We ran BEEF-vdW on BiCuOSe (space group P4/nmm) and found that its isotropic shear modulus is 26.4 GPa, its isotropic Young's modulus is 70.2 GPa, its isotropic Poisson's ratio is 0.332, its elastic constant C11 is 127 GPa, its elastic constant C12 is 54.2 GPa and its elastic constant C13 is 49.0 GPa. Measurements on it find a Young's modulus of 76.5 GPa (298 K) and a Poisson's ratio of 0.25 (298 K).
When cubic Hf3N4 is calculated with HSE06+D3, the isotropic shear modulus is 162 GPa, the isotropic Young's modulus is 405 GPa, the isotropic Poisson's ratio is 0.247, the elastic constant C11 is 499 GPa, the elastic constant C12 is 151 GPa and the elastic constant C13 is 151 GPa.
We ran BEEF-vdW on half-Heusler HfCoSb (space group F-43m) and found that its isotropic shear modulus is 80.6 GPa, its isotropic Young's modulus is 202 GPa, its isotropic Poisson's ratio is 0.255, its elastic constant C11 is 266 GPa, its elastic constant C12 is 73.4 GPa and its elastic constant C13 is 73.4 GPa. Measurements on it find a Young's modulus of 192 GPa (sound velocities).
When orthorhombic EuMnO3 is calculated with PBEsol, the isotropic shear modulus is 75.6 GPa, the isotropic Young's modulus is 197 GPa, the isotropic Poisson's ratio is 0.302, the elastic constant C11 is 240 GPa, the elastic constant C12 is 102 GPa and the elastic constant C13 is 121 GPa.
We ran RPBE on braunite Mn7SiO12 and found that its isotropic shear modulus is 63.1 GPa, its isotropic Young's modulus is 166 GPa and its isotropic Poisson's ratio is 0.316.
When gamma-Ni is calculated with r2SCANh, the isotropic shear modulus is 107 GPa, the isotropic Young's modulus is 274 GPa, the isotropic Poisson's ratio is 0.287, the elastic constant C11 is 316 GPa, the elastic constant C12 is 164 GPa and the elastic constant C13 is 164 GPa. Experimentally, it has a shear modulus of 85.8 GPa, a Young's modulus of 207 GPa, a Poisson's ratio of 0.304 (A1 (fcc)), a C11 of 246.5 GPa (fcc) and a C12 of 147.3 GPa (cubic, single crystal, 298 K).
We ran HSEsol on monoclinic ZnWO4 and found that its isotropic shear modulus is 59.2 GPa, its isotropic Young's modulus is 159 GPa, its isotropic Poisson's ratio is 0.343, its elastic constant C11 is 254 GPa, its elastic constant C12 is 118 GPa and its elastic constant C13 is 132 GPa.
We ran optB86b-vdW on zircon-type LuPO4 and found that its isotropic shear modulus is 71.9 GPa, its isotropic Young's modulus is 187 GPa, its isotropic Poisson's ratio is 0.300, its elastic constant C11 is 295 GPa, its elastic constant C12 is 31.7 GPa and its elastic constant C13 is 103 GPa. Measurements on it find a shear modulus of 73.3 GPa (Hill average of elastic constants measured by Brillouin scattering), a Young's modulus of 192.1 GPa (Hill average of elastic constants measured by Brillouin scattering), a Poisson's ratio of 0.31 (Hill average of elastic constants measured by Brillouin scattering), a C11 of 320 GPa (Brillouin scattering), a C12 of 36 GPa (Brillouin scattering) and a C13 of 115 GPa (Brillouin scattering).
We ran r2SCAN+D3 on rhombohedral Bi2Se3 (space group R-3m) and found that its isotropic shear modulus is 20.2 GPa, its isotropic Young's modulus is 50.2 GPa, its isotropic Poisson's ratio is 0.245, its elastic constant C11 is 84.8 GPa, its elastic constant C12 is 23.8 GPa and its elastic constant C13 is 18.2 GPa. In experiments on Bi2Se3 (R-3m), the Young's modulus is 58.6 GPa (thin film on sapphire, approximate value).
When Fe2TiO4 (space group Imma) is calculated with PBE, the isotropic shear modulus is 42.3 GPa, the isotropic Young's modulus is 117 GPa and the isotropic Poisson's ratio is 0.379.
We ran rev-vdW-DF2 on chalcopyrite CdGeAs2 and found that its isotropic shear modulus is 27.0 GPa, its isotropic Young's modulus is 69.6 GPa, its isotropic Poisson's ratio is 0.289, its elastic constant C11 is 81.6 GPa, its elastic constant C12 is 42.4 GPa and its elastic constant C13 is 44.0 GPa. Experiment gives CdGeAs2 (I-42d) a shear modulus of 29.5 GPa, a Young's modulus of 76.2 GPa, a Poisson's ratio of 0.315, a C11 of 98 GPa (single crystal), a C12 of 59.6 GPa (chalcopyrite, single crystal, 290 K, ultrasonic wave velocity) and a C13 of 59.6 GPa (single crystal).
We ran optB86b-vdW on 3C-Ag and found that its isotropic shear modulus is 31.5 GPa, its isotropic Young's modulus is 86.0 GPa, its isotropic Poisson's ratio is 0.366, its elastic constant C11 is 129 GPa, its elastic constant C12 is 95.9 GPa and its elastic constant C13 is 95.9 GPa. In experiments on it, the shear modulus is 27 GPa (approximate), the Young's modulus is 82.7 GPa (293 K, isotropic aggregate), the Poisson's ratio is 0.367 (fcc), the C11 is 124 GPa (A1, single crystal, 298 K, adiabatic) and the C12 is 93.7 GPa (single crystal, 298 K).